Q: What does r2SCAN give for ScTiPd6 in P4/mmm?
A: The a is 3.937 Å, the c is 7.879 Å, the volumetric mass density is 9.942 g/cm³, the avg. NN distance rNN is 2.750 Å and the avg. distance from Pd to its 12 NNs is 2.785 Å.

Q: What does r2SCAN give for cubic Rb₂MnHgCl₆ in Fm-3m, #225 (remark: not the ground state)?
A: The a is 10.32 Å, the volumetric mass density is 3.858 g/cm³, the avg. NN distance rNN is 2.748 Å and the smallest interatomic separation is 2.502 Å.

Task: estimate the PBEsol result for Co-site Ni (Ni_{Co}) (next to 8 Co and 4 Pd) in tetragonal Co₅Pd₃ in I4/mmm, #139 (Ni doping level: 5%).
Answer: a 5.172 Å, c 7.285 Å, mean dopant–neighbour distance over the 12 closest atoms 2.592 Å and lattice volume change on a per-atom basis 0.013 %

Q: What does r2SCAN give for hexagonal rhodium monoboride (RhB) in P6₃/mmc, #194?
A: The a is 3.364 Å, the c is 4.131 Å, the volumetric mass density is 9.328 g/cm³, the avg. NN distance rNN is 2.133 Å and the smallest interatomic separation is 2.065 Å.
Experimentally, it has a = 3.309, c = 4.224 Å (hexagonal).

Q: What does r2SCAN+D3(BJ) give for S-site Cl (Cl_{S}) (site 4 of 5) in trigonal Sn₄S₅Te₃ in P3m1, #156 (substitution level 1/15)?
A: The a is 3.837 Å, the c is 24.98 Å, the mean dopant–neighbour distance over the 3 closest atoms is 2.813 Å and the lattice volume change on a per-atom basis is 1.196 %.

Q: What does r2SCAN give for Pt2CuIn4 in R-3m?
A: The a is 4.312 Å and the c is 27.12 Å.

Task: estimate the r2SCAN result for Zn-site Hg (Hg_{Zn}) (site 5 of 5) in monoclinic CdZn₅Se₄Te₂ in Cm, #8 (substitution level 1/15).
Answer: a 15.54 Å, unit-cell edge length b 4.169 Å, c 9.974 Å, mean dopant–neighbour distance over the 4 closest atoms 2.696 Å and lattice volume change on a per-atom basis 1.382 %

Task: estimate the r2SCAN+rVV10 result for Mo-site Fe (Fe_{Mo}) (site 4 of 4) in orthorhombic Mo₂S₃Te in Pmm2, #25 (substitution level 1/8).
Answer: a 3.273 Å, unit-cell edge length b 12.97 Å, c 5.635 Å, mean dopant–neighbour distance over the 6 closest atoms 2.374 Å and lattice volume change on a per-atom basis -0.662 %

Q: What does r2SCAN give for Co-site Ru (Ru_{Co}) in cubic Mn₂CoGe in F-43m, #216 (substitution level 1/8) (remark: doubtful: the run may have ended in a false, metastable or unconverged electronic or spin state)?
A: The a is 5.921 Å and the mean dopant–neighbour distance over the 8 closest atoms is 2.678 Å.

Task: estimate the r2SCAN result for triclinic Ga₂B₂P₃Sb in P1, #1.
Answer: a 3.639 Å, unit-cell edge length b 8.296 Å and c 9.598 Å

Task: estimate the r2SCAN result for Mg-site Zn (Zn_{Mg}) in double perovskite Ba₂MgMoO₆ (substitution level 1/4).
Answer: a 8.101 Å, mean dopant–neighbour distance over the 6 closest atoms 2.126 Å and lattice volume change on a per-atom basis 0.207 %

Q: What does r2SCAN give for Pt-site Cu (Cu_{Pt}) in rhombohedral platinum monoboride (PtB) in R-3m, #166 (substitution level 1/14)?
A: The a is 3.066 Å, the c is 16.93 Å, the mean dopant–neighbour distance over the 4 closest atoms is 2.147 Å and the lattice volume change on a per-atom basis is -1.246 %.

Task: estimate the r2SCAN result for cubic ScZr₃N₄ in Pm-3m, #221.
Answer: a 4.567 Å, volumetric mass density 6.530 g/cm³, avg. NN distance rNN 2.284 Å and avg. distance from Zr to its 6 NNs 2.284 Å

Task: estimate the PBEsol result for monoclinic Gd₂GeO₅ in P2₁/c, #14.
Answer: a 9.280 Å, unit-cell edge length b 7.062 Å, c 6.791 Å and interaxial angle β in the conventional cell 105.1 degrees
When it is measured, a = 9.326, b = 7.098, c = 6.844 Å (295 K, powder X-ray diffraction, on the paper's own axes).

Q: What does PBEsol give for Se substituting for Ti in cubic TiS2 in Fd-3m (1 in 16)?
A: The a is 9.656 Å, the mean dopant–neighbour distance over the 6 closest atoms is 2.441 Å and the lattice volume change on a per-atom basis is 1.174 %.

Task: estimate the r2SCAN result for Mg-site Au (Au_{Mg}) in hexagonal MgCuP in P6₃/mmc, #194 (substitution level 1/24).
Answer: a 3.896 Å, c 7.076 Å, mean dopant–neighbour distance over the 12 closest atoms 2.854 Å and lattice volume change on a per-atom basis 0.155 %

Q: What does r2SCAN give for Y substituting for Zr (site 1 of 2) in HfZr3O8 in P-4m2 (16.7% Y)?
A: The a is 3.619 Å, the c is 10.49 Å, the mean dopant–neighbour distance over the 4 closest atoms is 2.260 Å and the lattice volume change on a per-atom basis is 2.127 %.

Task: estimate the r2SCAN result for cubic TiMo₃ in Fm-3m, #225.
Answer: a 6.290 Å, volumetric mass density 8.959 g/cm³, avg. NN distance rNN 2.724 Å and smallest interatomic separation 2.724 Å

Task: estimate the PBEsol result for Pb7SnSe3Te5 in P1.
Answer: a 4.451 Å, unit-cell edge length b 7.715 Å and c 15.40 Å

Task: estimate the r2SCAN result for Cl-site S (S_{Cl}) in monoclinic AgBi₂Se₃Cl in P2₁/m, #11 (substitution level 1/4).
Answer: a 8.075 Å, unit-cell edge length b 4.151 Å, c 11.13 Å, mean dopant–neighbour distance over the 2 closest atoms 2.760 Å and lattice volume change on a per-atom basis -0.892 %

Task: estimate the r2SCAN result for Zn-site Sn (Sn_{Zn}) in tetragonal AuCu₃Zn₄ in P4/mmm, #123 (substitution level 1/16).
Answer: a 4.012 Å, c 6.756 Å, mean dopant–neighbour distance over the 13 closest atoms 2.807 Å and lattice volume change on a per-atom basis 2.332 %

Task: estimate the r2SCAN result for Ti-site Sc (Sc_{Ti}) in tetragonal Ti₂FePt in P4/mmm, #123 (substitution level 1/16).
Answer: a 2.886 Å, c 6.823 Å, mean dopant–neighbour distance over the 13 closest atoms 2.815 Å and lattice volume change on a per-atom basis 0.929 %

Task: estimate the r2SCAN result for Ni2GaP in P21/c.
Answer: a 6.840 Å, unit-cell edge length b 5.595 Å, c 5.185 Å, volumetric mass density 7.300 g/cm³, avg. NN distance rNN 2.252 Å and interaxial angle β in the conventional cell 90.39 degrees

Task: estimate the r2SCAN result for Ta-site Ti (Ti_{Ta}) (10-fold site) in orthorhombic ditantalum silicide (Ta₂Si) in Pnma, #62 (substitution level 1/16).
Answer: a 6.718 Å, unit-cell edge length b 3.480 Å, c 8.286 Å, mean dopant–neighbour distance over the 10 closest atoms 2.763 Å and lattice volume change on a per-atom basis -0.508 %